[SevenNet-l3i5 (machine-learned potential)] Ni2 Pd1 (Immm), under biaxial strain of -2% in the (010) plane: average volume per atom = 12 Å³ per atom
[DFT-LDA] CuIn2 (Immm) (remark: doubtful: it relaxed to a cell whose proportions differ from the given one's by over 8%): formation energy from the elements = 0.2 eV/atom
[GFN1-xTB (tight binding)] Al6 As5 Ga1 Sb2 (R3m): average volume per atom = 23 Å³ per atom
[PBE+D3(BJ)] ZnSnO2 (Pm): calculated density = 5.433 g/cc, average nearest-neighbour interatomic distance = 2.041 Å, unit cell dimension a = 6.185 Å, lattice constant b = 4.119 Å, lattice constant c = 7.818 Å, lattice parameter β (conventional cell) = 95.80 °
[rev-vdW-DF2] gallium selenide (GaSe) (C2/m): average volume per atom = 25 Å³ per atom; vs measured: GaSe (P63/mmc): volume = 24.24 Å³/atom (diffraction)
[DFT (PBEsol)] SnSiGe2 (P3m1), P3m1 order with 33% unlike pairs: formation energy from the elements = 0.1 eV/atom
[r2SCAN+rVV10] Co3 Ni1 Pb1 Si1 (P3m1): magnetic moment = 0.6 Bohr magnetons per atom
[DFT-LDA] Ge1 Hf1 O8 Sn2 (Cmm2): calculated E_gap = 2.1 eV
[PET-OMat-S (machine-learned potential)] W6PtAg (Pm-3): isotropic shear modulus μ (Hill approximation) = 50.56 GPa, isotropic Young's modulus in the Voigt–Reuss–Hill (VRH) scheme = 142.4 GPa, c11 = 484.9 GPa, c12 = 145.2 GPa, c44 = 15.28 GPa
[r2SCAN+rVV10] BaSnO2S (P4/mmm), at 3 GPa (remark: doubtful): N(E) within ~0.2 eV of EF = 0.039 states/eV per atom
[DFT-LDA] PtNiCu2 (R-3m) (remark: doubtful): N(E) within ~0.2 eV of EF = 0.686 states/eV per atom
[DFT (PBEsol)] K2MnS2 (Ibam): harmonic average of the effective mass of holes over crystal directions = 0.926 m0, largest atomic spin magnetic moment = 4.058 μB; vs measured: ordered moment = 2.279 μB (orthorhombic K2MnS2 type, single crystal, for Mn, 4 K, single-crystal neutron diffraction)